First-principles data

Within HSE06 on r2SCAN geometries, an In atom (bonded to 5 O at 2.04 to 2.22 Å) in a-In–Ga–Zn–O with cation ratio In:Ga:Zn = 2:1:2 (quenched, defect-free, sample ID 5) (remark: such values missed their lab check, which had only other elements; a learned potential made the glass) is found to have a ¹¹⁵In C_Q of 116 MHz. Within PBEsol + Landauer transport, the bcc molybdenum (001) junction containing 6.7 nitrogen atoms per square nanometre at the interface (bottom-up layer sequence, 0° between close-packed rows) (remark: the same calculation in r2SCAN missed its lab check on sharp joins of pure metals; an idealized interface) is found to have a resistance-area product of 1.11 fΩ m², a mean electron reflection probability of 58.7 % and a G/A (Landauer) of 0.5268 ×10¹⁵ S/m². When the (100) surface of Ni (Fm-3m) is measured, the work function is 5.22 eV ((100) face, photoelectric). Within DFT (PBEsol), the (100) surface of Ni (Fm-3m) (unreconstructed) (remark: not checked against measurements) is found to have a WF of 5.05 eV. AlRh (Pm$\bar{3}$m) ([110] tensile deformation with full transverse and shear relaxation) was studied in r2SCAN meta-GGA (remark: past the first instability in r2SCAN), where its lowest vibrational frequency of a small supercell strained 10% in tension (rigid translations removed, imaginary shown as negative) equals 2.60 THz, its lowest vibrational frequency of a small supercell strained 12.5% in tension (rigid translations removed, imaginary shown as negative) equals 2.16 THz and its lowest vibrational frequency of a small supercell strained 20% in tension (rigid translations removed, imaginary shown as negative) equals -3.56 THz. Within r2SCAN meta-GGA, an O atom (neighbours Ga at 1.85 Å (which has 5 O), In at 2.17 Å (6 O), In at 2.23 Å (7 O), Zn at 2.46 Å (5 O); 2.44 Å from the defect) at interstitial H (charge -1; as H on metal; nearest metals Zn at 1.6 Å, In at 1.9 Å, Ga at 2.8 Å, In at 2.9 Å and Ga at 3.0 Å) in a-In–Ga–Zn–O with cation ratio In:Ga:Zn = 4:1:1 (remark: such values missed their lab check; a learned potential made the glass; usually not the lowest form at this charge; includes a lasting rearrangement of the glass) is found to have an oxygen-17 quadrupolar coupling C_Q of 3.61 MHz and an asymmetry parameter η of the electric field gradient tensor of 0.12. Within r2SCAN meta-GGA, the F-43m phase of GaSb with Ge-for-Sb substitution at 6.25% of the Sb positions (doping level 1.1×10²¹ cm⁻³) (ordered neutral dopants, r2SCAN+rVV10 lattice parameters of the pristine host, spin-orbit coupling neglected) (remark: the same calculation in HSE06 missed its lab check) is found to have a calculated shift in band-gap energy when the undoped host is given as many holes, balanced by a uniform negative background charge of 0.001 eV, an optical gap widening in a charged cell of the undoped host with as many holes and a uniform negative background of 0.710 eV, a hole effective mass from the plasma frequency (undoped host in jellium, same p) of 0.350 m0 and an unscreened free-carrier plasma energy of the dopant-free host under p-type jellium doping to the same carrier concentration of 2.08 eV. The fluorine-hafnium pair (F$_{\mathrm{O}}$–Hf$_{\mathrm{Zr}}$) in m-ZrO$_2$ (charge 0, spin 1/2, on the O site with 3 Zr at a mean 2.09 Å, about C1 symmetry, nucleus: Zr with 6 O at 2.12 to 2.26 Å and 1 F at 2.23 Å, with the most spin) was studied in DD-PBE0 on HSE06 geometries (remark: hardly checked against measurements for such a metal; the orbital term is left out, and may be large; the isotropic part lacks core polarization), where its axial hyperfine parameter b of ⁹¹Zr (defined by A∥ = a + 2b) equals -12.4 MHz. SiCl$_3$CH$_3$* → CH$_3$* + SiCl$_3$* on Co/Si-terminated CoSi$_2$(110) was studied in optB88-vdW//rev-vdW-DF2 (remark: not checked against measurements), where its reaction energy at infinite separation of the adsorbed species equals -0.36 eV. Sb-doped InGaZnO$_4$ (R3m, 6.25% of Ga sites, 7.7×10²⁰ cm⁻³) (Ga and Zn in different layers, q = 0 dopant with periodic images, r2SCAN lattice of the undoped host, site point group 3m, no SOC) was studied in LAK on r2SCAN geometries (remark: not checked against measurements; another form is close in energy, and other methods may prefer it; one dopant per cell can't show mixed charge states), where its free carriers per dopant in the host bands equals 0.00. an intermediate of the gas-phase protolysis Sc(Me-amd)Cp2 + HCl → ScCp2Cl + HMe-amd (singlet, whose only reacting bonds are the old Sc-N and the new H-N; HMe-amd: N,N'-dimethylacetamidine, Me-amd: N,N'-dimethylacetamidinate) was studied in ωB97X-D3(BJ), where its separation of the hydrogen and nitrogen atoms between which the reaction forms a bond equals 1.10 angstrom and its Mayer bond order of the new H–N bond made by the reaction equals 0.67. The reaction AsH3(g) + H* → AsH2* + H2(g) (exchange with a surface group; the two bonds swap partners) at a surface Sn atom next to Ge on H-covered Ge(001)-2×1 (2.56 nm² cell) was studied in transition-state theory on rev-vdW-DF2//r2SCAN+rVV10 (remark: not checked against measurements), where its log10 r (r in s⁻¹ per free site), from the gas phase at 1 Torr and 300 °C equals -7.1, its log10 r (r in s⁻¹ per free site), from the gas phase at 1 Torr and 400 °C equals -5.6 and its log10 r (r in s⁻¹ per free site), from the gas phase at 1 Torr and 500 °C equals -4.4. Within HSE06 on r2SCAN geometries, an O atom (bonded to 1 In, 1 Ga and 1 Zn; 2.90 Å from the defect) at an O vacancy (charge 0; the missing O was bonded to 1 In, 1 Ga and 2 Zn; nearest metals Zn at 1.6 Å, Zn at 1.7 Å, In at 2.2 Å, Ga at 2.4 Å and Zn at 2.8 Å) in amorphous In-Ga-Zn oxide (In:Ga:Zn = 1:3:6) (remark: such values missed their lab check; a learned potential made the glass) is found to have an oxygen-17 quadrupolar coupling C_Q of 5.67 MHz. Within HSE06 hybrid DFT, the gallium-magnesium pair (Ga$_{\mathrm{In}}$–Mg$_{\mathrm{In}}$) in bixbyite In$_2$O$_3$ (Ia$\bar{3}$) (charge 0, spin 1/2, on the In site with 6 O at a mean 2.18 Å and the In site with 6 O at a mean 2.19 Å, about C1 symmetry, nucleus: In with 5 O at 2.11 to 2.20 Å, 2.57 Å from the atom with the most spin) (remark: a lower, rearranged state exists) is found to have a quadrupolar coupling constant C$_Q$ of ¹¹⁵In of -138 MHz, a η$_Q$ of 0.55, a spin density integrated over the atom's Voronoi cell of -0.004 electrons, a net s-electron spin within the atom's projector augmented-wave sphere of -0.008 electrons, a site-projected net spin of p character (PAW sphere) of -0.006 electrons and a d-projected spin magnetization within the atom's PAW sphere of 0.006 electrons. Within harmonic transition-state theory on optB88-vdW//rev-vdW-DF2, Al(N(CH$_3$)$_2$)2* + CuCl* → Al(N(CH$_3$)$_2$)2Cl* + Cu* on the Al/Cu-terminated (101) surface of θ-CuAl$_2$ (remark: the same calculation in rev-vdW-DF2 missed its lab check on barriers) is found to have a log10 of the forward rate constant in site⁻¹ s⁻¹ at 200 °C and unit coverages of 13.0, a log10 of the forward rate constant in site⁻¹ s⁻¹ at 300 °C and unit coverages of 13.1, a log10 of the forward rate constant in site⁻¹ s⁻¹ at 400 °C and unit coverages of 13.1 and a log10 of the reverse reaction rate per site in s⁻¹ at unit coverages and 300 °C of 7.1. Within HSE06 hybrid DFT, an iron-for-aluminum substitution in w-AlN (charge 0, spin 5/2, about C3v symmetry, nucleus: Al with 4 N at 1.88 to 1.90 Å, 3.12 Å from the atom with the most spin, mean of 9 alike) (remark: the isotropic part lacks core polarization) is found to have a principal ²⁷Al hyperfine coupling of smallest magnitude of 1.91 MHz, an intermediate-magnitude principal component of A(²⁷Al) of 2.27 MHz and an aluminum-27 A-tensor principal value with the largest magnitude of 4.21 MHz. Within transition-state theory on rev-vdW-DF2//r2SCAN+rVV10, the reaction O-H* + SnH4 → O-SnH3* + H2 (first ligand exchange) on hydroxylated (110) face of rutile SnO$_2$ with 4.7 terminal OH and 4.7 bridging OH per nm² (lateral cell area of 1.29 nm²) (remark: r2SCAN+rVV10 missed its lab check on barriers; sensitive to the slab's thickness) is found to have a log10 of the surface reaction rate constant in s⁻¹, starting from the adsorbed state, at 300 °C of 3.7 and a log10 of the surface reaction rate constant in s⁻¹, starting from the adsorbed state, at 400 °C of 4.9. A surface Hf atom (bonded to 4 O and 2 F, and to F of the adsorbate; 0.9 Å below the adsorbate-free surface's top heavy atom) beside intact adsorbed MoF6 on fluorinated monoclinic HfO2(001), with 7.6 bridging F per nm² (coverage 0.95 per nm²) was studied in HSE06 ΔSCF on r2SCAN+rVV10 geometries (remark: its lab check passed, but had no case like this; one of several forms of this termination; the surface is metastable, as it has a lower form; partly dissociated, with a bond stretched by over 18%; its calibration, in a metal, may not carry over; at best metastable, as a reacted form is lower; less sure for a transition metal in a compound), where its Hf 4f7/2 core ionization energy (relative to the vacuum level of the surface with no adsorbate, calibrated using one experimental peak) equals 22.90 eV. Within LAK on r2SCAN+rVV10 geometries, MoS$_2$ (2H polytype, P63/mmc) containing 5.8×10²⁰ N atoms per cm³ on 1.56% of its S lattice sites (periodically doped bulk layered solid, neutral dopants, cell held at the pristine r2SCAN+rVV10 size and shape, no spin-orbit interaction) (remark: not checked against measurements) is found to have a free holes per dopant of 1. the aqueous oxidation of the Si-Si bond of SiH-Si at a corner of a ten-atom cage cut from silicon and capped with H, as on a (111) face (a cluster model of silicon) by peracetic acid with HF (stepwise oxidation mechanism, with 3 additional explicit waters, etchant as a preformed complex at 1 M) was studied in ωB97M-V/SMD//B3LYP-D4 (remark: this method missed its lab check), where its gas-phase electronic energy term in the Gibbs free energy barrier ΔG‡ at 25 °C equals 108.5 kJ/mol, its implicit solvation contribution to the free energy barrier at 25 °C equals -41.4 kJ/mol, its zero-point vibrational energy (ZPVE) contribution to the Gibbs energy of activation at 25 °C equals -6.7 kJ/mol, its thermal contribution to the activation enthalpy (excluding zero-point energy) at 25 °C equals 0.1 kJ/mol and its −TΔS‡ at 25 °C equals 57.1 kJ/mol. Within HISS + transition-state theory with r2SCAN prefactors, interstitial H in amorphous In-Ga-Zn oxide (In:Ga:Zn = 1:4:1) (174-atom sample no. 2) (remark: a learned potential made the glass; the activation energy is too high, to judge by measurements) is found to have a log10 of the defect diffusion coefficient in cm²/s for charge state +1 at 100 °C of -22.7. Within harmonic transition-state theory on rev-vdW-DF2, the reaction HCOOH* → CHOH* + O* on Ru(10-15) precovered with 1.2 chd per nm² (1.69 nm² cell, chd: 1,3-cyclohexadiene) (remark: this method missed its lab check on clean surfaces' barriers; any barrier to entering the layer is left out) is found to have a log10 of the reactive uptake coefficient at 300 °C, excluding site blocking by the layer of -0.4. Within ωB97M-V/C-PCM//B3LYP-D4, the aqueous cleavage of the Si-O bond of SiF3-OSi(NH2)3 (a cluster model of silicon oxynitride) by H3PO4 (3 further explicit waters, etchant at 1 mol/L, associative path) (remark: this method missed its lab check; the change with temperature is unreliable) is found to have a log10 of the Eyring rate constant per bond (s⁻¹) at 80 °C and 1 M etchant of 8.9 and a log10 of the Eyring rate constant per bond (s⁻¹) at 160 °C and 1 M etchant of 7.8. Within harmonic transition-state theory on r2SCAN+rVV10//rev-vdW-DF2, Ir(CH$_2$CHCH$_2$)$_3$* dissociation to Ir(CH$_2$CHCH$_2$)$_2$(CH$_2$CHCH)* + H* on CH$_2$CHCH$_2$/Ir(111) with 3.1 CH$_2$CHCH$_2$ species/nm² (lateral cell area: 1.61 nm²) (remark: the same calculation in rev-vdW-DF2 missed its lab check on clean surfaces' barriers; the barrier may be far too high, as the path may not begin at the reactant's lowest pose; any barrier to entering the layer is left out; may be too fast, as any rise to the separated fragments isn't counted) is found to have a log10 of the reactive uptake coefficient at 300 °C, excluding site blocking by the layer of 0.0. An O atom (in C8H21HfN2O2; bonded to C and Hf) of the adsorbed product of the step O-Hf(NEtMe)3* + glycol → O-Hf(NEtMe)2(OCH2CH2OH)* + HNEtMe (earlier: Hf(NEtMe)4 binds at O-H and loses NEtMe as HNEtMe) on α-cristobalite SiO2(101) with 4.9 single silanols per nm² (coverage 0.61 per nm²) was studied in HSE06 ΔSCF on r2SCAN+rVV10 geometries (remark: not checked against measurements; the product may have lower forms), where its core-level O 1s binding-energy shift (relative to O bonded to H and C in gaseous glycol, a mean over 2 such atoms) equals -1.98 eV. a single Si adatom on Si(100)-(2×1), with one Cl on each dimer atom was studied in HSE06+D3(BJ)//r2SCAN+rVV10 (remark: not checked against measurements; the adatom is metastable, as it's lower once it enters or rearranges the surface; D3's coefficients switch near this geometry), where its E$_{ads}$ (vs. isolated atom, negative = bound) equals -2.143 eV. Within r2SCAN meta-GGA, the zinc-fluorine pair (Zn$_{\mathrm{Ga}}$–F$_{\mathrm{i}}$) in wurtzite GaN (P6$_3$mc) (charge 0, C1 symmetry, atom: the defect's F, with 1 N and 1 Zn as neighbours) (remark: the structure may be metastable in r2SCAN) is found to have an on-site force constant along the stiffest axis (all other atoms fixed) of 25.5 eV/Å², a self-force constant along the middle principal axis with the rest of the lattice frozen of 5.09 eV/Å² and a smallest eigenvalue of the on-site force-constant matrix with all other atoms held fixed of 1.87 eV/Å². Within ωB97M-V/SMD//B3LYP-D4 with no outer waters and a literature proton hydration energy, the acid–base equilibrium [Fe(C$_2$H$_8$N$_2$)(H$_2$O)$_4$]²⁺ ⇌ H⁺ + [Fe(C$_2$H$_8$N$_2$)(OH)(H$_2$O)$_3$]⁺ in aqueous medium (ligand, in any protonation state: ethylenediamine) (remark: this method missed its lab check; the method's mean absolute error on like measurements is 4.1 log units) is found to have an acid ionization constant (pK_a) at 25 °C of 8.6 and a standard reaction free energy ΔG° at 25 °C of 49.0 kJ/mol. Within harmonic transition-state theory on RPBE//rev-vdW-DF2, the reaction Hf(NH2)Cp2Cl* → Hf(NH2)Cp2* + Cl* on Hf/N-terminated HfN(100) is found to have a log10 of the forward rate constant in s⁻¹ at 200 °C of 9.6, a log10 of the forward rate constant in s⁻¹ at 300 °C of 10.1 and a log10 of the forward rate constant in s⁻¹ at 400 °C of 10.4. γ-InSe (R3m) with Cd on 2% of the In sites (3.4×10²⁰ cm⁻³) (bulk layered crystal, periodic array of neutral dopants, site beside 3 Se and 1 In (in its layer's upper half, along z), at the undoped r2SCAN+rVV10 lattice, site symmetry 3m, no spin-orbit coupling) was studied in r2SCAN on r2SCAN+rVV10 geometries (remark: the same calculation in HSE06 missed its lab check; another form is close in energy, and other methods may prefer it), where its rigid-band blue shift of the absorption edge of the undoped host at the same hole density equals 0.469 eV, its plasma effective mass of holes (undoped host, rigid bands, same carrier density) equals 0.488 m0 and its unscreened plasma frequency ħω_p (rigid-band model of the undoped host, same hole density) equals 0.980 eV. Within r2SCAN meta-GGA, a Ga atom (bonded to 4 O; 2.76 Å from the defect) at an O vacancy holding two H (charge +2; as one H on metal and a hydroxyl; the missing O was bonded to 2 In and 1 Ga; nearest metals In at 2.0 Å, In at 2.1 Å, Ga at 2.8 Å, Ga at 3.0 Å and Ga at 3.4 Å) in a-In–Ga–Zn–O with cation ratio In:Ga:Zn = 3:2:1 (remark: not checked against measurements; a learned potential made the glass; without the cell's charged background, about 0.2 eV higher per unit of positive charge; with the core hole its sign may differ) is found to have an initial-state Ga 1s core-level shift (CLS) from the mean Ga binding energy in the defect-free film of 0.03 eV and a Ga 1s binding energy shift in the initial-state approximation, relative to the same atom without the defect of 0.07 eV. Within transition-state theory on r2SCAN+rVV10, one N2 molecule in amorphous TiSi$_2$O$_6$ network (remark: not checked against measurements; a learned potential made the glass; uncertain by an order of magnitude or more; a real film may be far more permeable) is found to have a log10 permeability in mol/(m s Pa) at 25 °C (dilute-gas limit, median of 5 cells) of -33.8, a log10 permeability in mol/(m s Pa) at 200 °C (dilute-gas limit, median of 5 cells) of -27.0, a log10 permeability in mol/(m s Pa) at 400 °C (dilute-gas limit, median of 5 cells) of -23.5 and a log10 permeability in mol/(m s Pa) at 900 °C (dilute-gas limit, median of 5 cells) of -19.8. one HF molecule on free-standing monolayer h-BN with a 16-atom hole (four rings, fused as in pyrene) whose 10 rim atoms each carry one H (the relaxed defect's two sides differ, and one is called the upper) was studied in RPBE-D3(0) on r2SCAN+rVV10 geometries (remark: r2SCAN+rVV10 missed its lab check on the few such cases measured), where its adsorption energy (in its physisorption well on the way out below, negative if bound) equals -0.314 eV and its adsorption energy (in its physisorption well on the upper side on the way in, negative if bound) equals -0.266 eV.